DFT results

Task: estimate the mBJ result for ordered CdSe₀.₂₅Te₀.₇₅ (space group Cm, No. 8).
Answer: calculated bandgap energy 1.57 eV

Task: estimate the PBE0@PBE result for cubic aluminum arsenide (+0.8% biaxial strain in the (110) plane).
Answer: calculated lowest direct band-gap energy E_dir 3.290 eV
Experiment gives unstrained AlAs (F-43m) a smallest direct gap of 3.01 eV (300 K).

Q: What does PBEsol+D3(BJ) give for AlB₂N₃ (space group P6̄m2, No. 187) (at 4 GPa)?
A: The volume is 9.2 Å³/atom.

Q: What does PBEsol+D3(BJ) give for Au₄OS (space group P4̄3m, No. 215)?
A: The volume is 19.6 Å³/atom.

Task: estimate the DFT (r2SCAN) result for TiPt₃Si₄ (space group Pm, No. 6) (-1.5% biaxial strain in the (001) plane) (remark: doubtful: the average over energy may be far from the value at the Fermi level itself, and can even change the other way).
Answer: density of electronic states g(E) within roughly 0.2 eV on either side of the Fermi level 0.514 states/eV per atom

Q: What does DFT (PBE) give for ZrOSe (space group F4̄3m, No. 216) (remark: without LO-TO splitting)?
A: The highest-frequency Γ mode without LO–TO splitting is 260 1/cm.

Q: What does HSEsol give for a sheet of WTe2 (+1% biaxial strain in its plane)?
A: The electron affinity (EA) is 3.59 eV.

Q: What does PBE+D3(BJ) give for V2S3Se (space group P3m1) (on the lattice of Sn2S3Se)?
A: The calculated bandgap energy is 0.00 eV.

Task: estimate the MACE-MPA-0 (machine-learned potential) result for GeSi₄C₄Sn (space group P3m1, No. 156) (+2% biaxial strain in the (10-10) plane, other dimensions held).
Answer: strain energy 8.941 meV per atom and mean in-plane stress (negative in compression) 5.002 GPa

Q: What does DFT (r2SCAN) give for rutile SnO2 (space group P42/mnm) (started as Imma)?
A: The elastic stiffness c44 is 99.47 GPa and the E − E_rutile is -0.02 meV per atom.
Experiment gives it a C44 of 103.7 GPa (single crystal).

Q: What does DFT (r2SCAN) give for Zr₃Si₃N₈ (space group C2, No. 5) (at 4 GPa)?
A: The volume is 11.6 Å³/atom.

Task: estimate the MACE-MPA-0 (machine-learned potential) result for TiWNbCo₉ (space group P4mm, No. 99).
Answer: min. optical phonon freq. at Γ (imag. as negative) 98.82 1/cm

Q: What does revPBE give for hexagonal Co2Ge (space group P63/mmc)?
A: The density of electronic states g(E) within roughly 0.2 eV on either side of the Fermi level is 1.009 states/eV per atom.

Q: What does rVV10 give for WMo3Te8 (space group Imm2) (-0.75% uniaxial strain along [001])?
A: The lattice parameter a is 3.605 Å, the lattice constant b is 28.50 Å, the lattice parameter c is 6.187 Å, the volumetric mass density is 7.798 g/cm^3, the mean NN distance is 2.760 Å and the shortest W nearest-neighbour distance is 2.760 Å.

Q: What does DFT (PBEsol) give for Mg₃Li₂Au (space group P3̄m1, No. 164) (-0.75% biaxial strain in the (10-10) plane)?
A: The lattice parameter c is 5.691 Å, the volumetric mass density is 4.447 g/cm^3, the mean NN distance is 2.760 Å, the shortest Li nearest-neighbour distance is 2.721 Å, the largest Li–ligand distance in the first coordination shell is 3.426 Å and the perpendicular strain ε⊥ along the (101̄0) normal is 0.393 %.

Task: estimate the PET-MAD-S 1.6 (machine-learned potential) result for In₄N₃F₃ (space group C2, No. 5).
Answer: volume 14.0 Å³/atom